First-principles data

Task: estimate the GGA-PBEsol result for cubic barium stannate.
Answer: calculated band gap 0.84 eV
Experiment gives it a band gap of 3.2 eV (perovskite).

Q: What does PBE0 give for CoNb2O6 in Pbcn?
A: The calculated band gap is 4.60 eV.

Task: estimate the LC-ωPBE result for tetragonal iron trigallide (FeGa3) in P42/mnm (on the r2SCAN structure).
Answer: calculated band gap 4.87 eV

Task: estimate the CAM-B3LYP result for Ba3Sr2Ti5O15 in C2/m (on the r2SCAN structure).
Answer: calculated band gap 6.32 eV
When Ba0.6Sr0.4TiO3 (alloy, Pm-3m) is measured, the optical gap is 3.1 eV (ceramic, UV-vis absorption).

Q: What does r2SCANh give for orthorhombic Sn2Ga2S5 in Pna21 (on the r2SCAN structure)?
A: The calculated band gap is 2.44 eV.
As measured, Sn2Ga2S5 (orthorhombic) has a band gap of 2.14 eV.

Task: estimate the r2SCAN0 result for HgTe in F-43m.
Answer: calculated band gap 0.64 eV
Experiment gives it a band gap of 0.0 eV (zincblende, 298 K, zero-gap, direct).

Q: What does r2SCAN0 give for monoclinic Nb3Se5Cl7 in P21/m (on the r2SCAN+rVV10 structure)?
A: The calculated band gap is 2.95 eV.
Measurements on Nb3Se5Cl7 (P21/m) find a band gap of 1.49 eV (monoclinic, 300 K).

Task: estimate the an optimally tuned hybrid with spin-orbit coupling result for monoclinic ZnB12O24H10 in P21/c (on the r2SCAN+rVV10 structure).
Answer: calculated band gap 10.29 eV

Q: What does HSE give for orthorhombic HgBa2S5 in Pnma (on the r2SCAN+rVV10 structure)?
A: The calculated band gap is 2.67 eV.

Q: What does r2SCANh give for beta-HfB2O5?
A: The calculated band gap is 5.97 eV.

Task: estimate the HSE result for boron sulfide-I.
Answer: calculated band gap 3.51 eV
When B2S3 (phase not stated) is measured, the band gap is 3.7 eV.

Q: What does r2SCAN+rVV10, corrected for spin-orbit coupling give for cubic NiHoSb in F-43m (remark: 4f levels left out)?
A: The calculated band gap is 0.38 eV.
Measurements on NiHoSb (F-43m) find a band gap of 0.15 eV (thermal activation gap).

Task: estimate the r2SCAN0 result for monoclinic In2Li2SiS6 in Cc.
Answer: calculated band gap 4.30 eV
Experimentally, it has a band gap of 3.61 eV (powder).

Task: estimate the B3LYP result for Bi12GeO20 in I23 (on the r2SCAN structure).
Answer: calculated band gap 4.06 eV
Experiment gives it an optical gap of 3.0 eV (approximate absorption edge).

Task: estimate the r2SCANh result for copper aluminate spinel.
Answer: calculated band gap 1.88 eV

Q: What does r2SCANh give for M-type hexaferrite BaFe12O19 (on the r2SCAN+U structure)?
A: The calculated band gap is 2.22 eV.